[hybrid DFT (HSE06)] high-temperature YBO3 (C2/c): calculated smallest direct gap = 6.95 eV
[HSE06+D3] CdPtW3Se12 (P312, trigonal): calculated smallest direct gap = 1.28 eV, calculated E_g^SOC = 1.06 eV, mass per unit volume = 5.05 g/cm3, energy above the lowest-energy combination of other phases = 483 meV atom⁻¹
[hybrid DFT (HSE06)] Cu3Si2AsSe4 (Cm, monoclinic): calculated smallest direct gap = 0.46 eV, calculated E_g^SOC = 0.40 eV, mass per unit volume = 5.05 g/cm3, energy above the lowest-energy combination of other phases = 13 meV atom⁻¹
[HSE06+D3] P2O3 (P-1, triclinic): calculated smallest direct gap = 1.78 eV
[hybrid DFT (HSE06)] cubic CsSrBr3 (Pm-3m, cubic): calculated smallest direct gap = 5.66 eV
[hybrid DFT (HSE06)] K3Sr2Ca2Bi3F20 (Cmm2, orthorhombic): calculated smallest direct gap = 6.26 eV
[hybrid DFT (HSE06)] BiRhO3 (Pnma): calculated smallest direct gap = 2.29 eV, calculated E_g^SOC = 1.77 eV, mass per unit volume = 9.52 g/cm3, energy above the lowest-energy combination of other phases = 0 meV atom⁻¹; vs expt.: band gap 1.3 eV (powder, diffuse reflectance)
[hybrid DFT (HSE06)] Al2TaSbO8 (Imm2, orthorhombic): calculated smallest direct gap = 4.30 eV, calculated E_g^SOC = 4.30 eV
[hybrid DFT (HSE06)] SbAsPCl13 (Cmc2_1, orthorhombic): calculated smallest direct gap = 3.17 eV
[hybrid DFT (HSE06)] GeSi (P-6m2, hexagonal): calculated smallest direct gap = 0.90 eV, calculated E_g^SOC = 0.58 eV; vs expt.: Si0.5Ge0.5 (alloy, amorphous): optical gap 1.45 eV (film, hydrogenated a-Si,Ge:H, about 50 at.% Ge, glow discharge, Tauc plot)
[hybrid DFT (HSE06)] GeWO5 (P4/n, tetragonal): calculated smallest direct gap = 5.06 eV
[hybrid DFT (HSE06)] MgInAlTe4 (I-4, tetragonal): calculated smallest direct gap = 2.38 eV, calculated E_g^SOC = 1.90 eV
[hybrid DFT (HSE06)] InGaAl2N4 (I-4): calculated smallest direct gap = 3.35 eV, calculated E_g^SOC = 3.34 eV, mass per unit volume = 5.21 g/cm3, energy above the lowest-energy combination of other phases = 66 meV atom⁻¹
[hybrid DFT (HSE06)] Zn3Te2Se (Cc): calculated smallest direct gap = 2.23 eV
[hybrid DFT (HSE06)] NaAcS2 (R-3m, rhombohedral): calculated smallest direct gap = 4.01 eV, calculated E_g^SOC = 3.65 eV
[hybrid DFT (HSE06)] phenakite-type Li2MoO4: calculated smallest direct gap = 6.00 eV
[hybrid DFT (HSE06)] La3Mg2Be4P3N12 (C2, monoclinic): calculated smallest direct gap = 3.72 eV, calculated E_g^SOC = 3.69 eV, mass per unit volume = 4.75 g/cm3, energy above the lowest-energy combination of other phases = 44 meV atom⁻¹
[hybrid DFT (HSE06)] Y3AsSe3 (Pm-3m, cubic): calculated smallest direct gap = 0.82 eV, calculated E_g^SOC = 0.68 eV
[hybrid DFT (HSE06)] Hf2(BO4)(PO4) (I-4): calculated smallest direct gap = 5.74 eV, calculated E_g^SOC = 5.52 eV
[r²SCANh] SmTiO2N (Pmc2_1, orthorhombic) (remark: 4f levels left out): calculated smallest direct gap = 2.83 eV
[DFT (r2SCAN)] Ga2Te3 (Imm2, orthorhombic): calculated smallest direct gap = 0.78 eV, calculated E_g^SOC = 0.56 eV; vs expt.: Ga2Te3 (sphalerite type, F-43m): band gap 1.1 eV
[hybrid DFT (HSE06)] Li6O2Te (Pmmn, orthorhombic): calculated smallest direct gap = 2.16 eV, calculated E_g^SOC = 2.02 eV, mass per unit volume = 2.47 g/cm3, energy above the lowest-energy combination of other phases = 138 meV atom⁻¹
[DFT (r2SCAN)] wurtzite LiF: calculated smallest direct gap = 8.58 eV; vs expt.: LiF (rock salt, Fm-3m): band gap 13.7 eV (mostly low-temperature values)
[hybrid DFT (HSE06)] NaCaBiMoO6 (P2_1, monoclinic): calculated smallest direct gap = 3.11 eV, calculated E_g^SOC = 2.95 eV
[hybrid DFT (HSE06)] Li4MgSiTe4I2 (C222, orthorhombic): calculated smallest direct gap = 2.25 eV, calculated E_g^SOC = 2.16 eV
[hybrid DFT (HSE06)] alpha-ZnP2O6: calculated smallest direct gap = 7.07 eV, mass per unit volume = 3.55 g/cm3, energy above the lowest-energy combination of other phases = 10 meV atom⁻¹; vs expt.: ZnP2O6 (amorphous): density 2.88 g/cm³ (melt-quenched glass)
[hybrid DFT (HSE06)] Te2SO7 (Pmn2_1, orthorhombic): calculated smallest direct gap = 4.67 eV
[hybrid DFT (HSE06)] NaBaLaWO6 (Pnnn): calculated smallest direct gap = 4.13 eV, calculated E_g^SOC = 4.05 eV
[hybrid DFT (HSE06)] InCl (P4/nmm, tetragonal): calculated smallest direct gap = 2.15 eV
[hybrid DFT (HSE06)] BeGa2O4 (Pnma, orthorhombic): calculated smallest direct gap = 5.40 eV, calculated E_g^SOC = 5.40 eV, mass per unit volume = 5.60 g/cm3, energy above the lowest-energy combination of other phases = 11 meV atom⁻¹
[DFT (r2SCAN)] TiFe4Si3 (Im-3m, cubic): calculated smallest direct gap = 0.86 eV
[hybrid DFT (HSE06)] Na8HfO6 (R-3): calculated smallest direct gap = 4.34 eV